| compound | symmetry | system | experiment | method | remark | result |
|---|---|---|---|---|---|---|
| tungsten iron cobalt phosphide WFeCo2P2 | Pmn21 | - | - | DFT (PBEsol) | - | lattice parameter a 3.609 Å; unit-cell parameter b 5.684 Å; cell length c 6.580 Å; crystallographic density Dx 10.32 g/cm^3; mean nearest-neighbor separation 2.219 Å; minimum distance between any two atoms 2.154 Å |
| ordered TiSe1.5Te0.5 | P3m1 | - | - | r2SCAN+rVV10 | - | D(E) averaged from about 0.4 eV below to about 0.4 eV above EF 0.464 states/eV per atom |
| Ni | - | (0001) film, about 12 Å thick | - | DFT (PBEsol) | - | magnetic moment per atom 0.63 Bohr magnetons per atom |
| YAgMg intermetallic | P31m | neutral Mg_Ag center, 27-atom simulation cell | - | DFT (r2SCAN) | - | average outward displacement of the defect's nearest neighbors 0.095 Å; max. displacement of host atoms 0.151 Å |
| indium gallium aluminum nitride In2GaAlN4 | I-4 | neutral V_N center, 32 atoms per supercell, pure elements as reference | - | DFT (r2SCAN) | - | defect formation energy 3.14 eV |
| NiFe intermetallic | P-6m2 | - | Fe0.5Ni0.5 (alloy, Fm-3m): ordered moment 2.54 μB (single crystal, for Fe, 300 K, disordered, neutron scattering) | DFT (PBE) | - | D(E) averaged from about 0.2 eV below to about 0.2 eV above EF 0.813 states/eV per atom; Fermi velocity averaged over the Fermi surface 3.428 10⁵ m/s; DOS spin polarization near EF -52.18 %; largest on-site spin moment 2.424 μB |
| WMoS2Se2 | Cm | free-standing 2D crystal, 2 monolayers | WMoS2Se2 (alloy, P63/mmc): optical gap 1.74 eV (nanostructure, UV-Vis absorbance) | HSE06@PBE | - | calculated electronic band gap 1.41 eV |
| indium aluminum gallium nitride InAlGaN3 | Cc | - | - | DFT (PBEsol) | - | crystallographic density Dx 5.738 g/cm^3; mean nearest-neighbor separation 1.945 Å; lattice parameter a 9.830 Å; unit-cell parameter b 5.661 Å; cell length c 5.274 Å; conventional unit cell angle β 90.09 ° |
| Na3LiC2O6 | Cm | - | - | DFT (PBEsol) | - | crystallographic density Dx 2.364 g/cm^3; mean nearest-neighbor separation 1.615 Å; lattice parameter a 9.218 Å; unit-cell parameter b 5.108 Å; cell length c 5.952 Å; conventional unit cell angle β 100.9 ° |
| indium gallium oxide InGaO3 | R3c | - | InGaO3 (β-Ga2O3 type, C2/m): band gap 3.3 eV (approximate) | DFT (r2SCAN) | - | calculated electronic band gap 2.10 eV |
| MnB2 | P6/mmm | - | volume 7.93 Å³/atom (diffraction) | r2SCAN+rVV10 | not the ground state; doubtful | volume per atom 7.8 Å³/atom |
| 1T'-molybdenum ditelluride | - | free-standing 2D crystal, 2 monolayers | - | DFT (LDA) | - | D(E) averaged from about 0.2 eV below to about 0.2 eV above EF 0.330 states/eV per atom |
| CaMg2 intermetallic | P63/mmc | La_Ca center, 1 out of 12 | - | DFT (PBEsol) | - | D(E) averaged from about 0.4 eV below to about 0.4 eV above EF 0.703 states/eV per atom |
| TiSiO4 | I-4 | - | - | DFT (PBE) | - | calculated largest spacing between adjacent energy levels near the Fermi level 4.018 eV; calculated HOMO-LUMO energy gap ΔEHL 4.018 eV |
| Ti3CrN4 | P4/mmm | C substituting for N (next to 6 Ti), 1 in 16 | - | PET-OMat-S (machine-learned potential) | - | ΔE_sub 1.64 eV |
| TiBrCl (100) | P4/nmm | 11.0 Å thick film | - | DFT (LDA) | - | E_vac − E_CBM 3.99 eV |
| AuCuAl4 | Cmme | (110) surface, 11.0 Å film | - | DFT (PBEsol) | - | calculated electronic band gap 0.00 eV |
| PtPdSi2 | Pmn21 | (100) surface, 3.6 Å film | - | DFT (PBE) | - | D(E) averaged from about 0.2 eV below to about 0.2 eV above EF 0.652 states/eV per atom |
| ordered In0.5Al0.5Bi (010) | Amm2 | 6.0 Å thick film | - | PBE+D3(BJ) | - | E_vac − EF 4.14 eV |
| CdMgZn2S3Se | Cm | - | - | DFT (PBEsol) | - | formation energy per atom -0.86 eV/atom |
| HfSSe | Cm | free-standing 2D crystal, 1L | - | HSE06@PBE | - | calculated electronic band gap 1.60 eV |
| ordered Ba0.5Sr0.5F2 | R-3m | - | - | DFT (LDA) | - | bulk modulus 79 GPa |
| fcc platinum | - | neutral V_Pt center, 27-atom simulation cell | - | DFT (r2SCAN) | - | D(E) averaged from about 0.4 eV below to about 0.4 eV above EF 1.392 states/eV per atom |
| Sb8Te3Se2S7 | Pm | - | - | r2SCAN+rVV10 | doubtful: it includes the strain energy of another functional's geometry | formation energy per atom -0.26 eV/atom |
| cesium palladium nickel antimonide Cs4PdNiSb4 | C2/m | (010) surface, 7.6 Å thick film | - | DFT (PBE) | doubtful: the cells may differ in a second way, such as a distortion that only some of them made, so their differences needn't come from the stated change | calculated electronic band gap 0.65 eV |
| Ca2PbO4 | Pbam | (010) surface, 14.6 Å film | - | DFT (PBEsol) | - | calculated minimum direct energy gap 1.799 eV |
| Ga4TeSeS2 | Cm | sheet, 1 layer | - | DFT (LDA) | - | effective mass of electrons 0.18 m₀ |
| phenacite-type germanium nitride (0001) | - | 7.7 Å thick film | - | DFT (r2SCAN) | - | ionization potential 6.19 eV |
| α-quartz silica | - | - | band gap 9.0 eV (quartz, approximate) | HSEsol | - | calculated electronic band gap 7.49 eV |
| ZrAl3-type Pd3Tl | I4/mmm | neutral Tl-on-Pd antisite (site 3 of 3), 32-atom cell | - | DFT (r2SCAN) | - | average outward displacement of the defect's nearest neighbors 0.039 Å; max. displacement of host atoms 0.151 Å |
| Cd3SSeTe | P3m1 | Ga_Cd center (site 6 of 6), 1 out of 18 | - | DFT (PBEsol) | - | lattice parameter a 4.341 Å; cell length c 21.23 Å; avg. dopant–NN distance (4 neighbors) 2.497 Å; relative change in mean atomic volume -0.274 % |
| HfZr2N3 | P-3m1 | - | - | DFT (PBEsol) | - | D(E) averaged from about 0.4 eV below to about 0.4 eV above EF 0.317 states/eV per atom |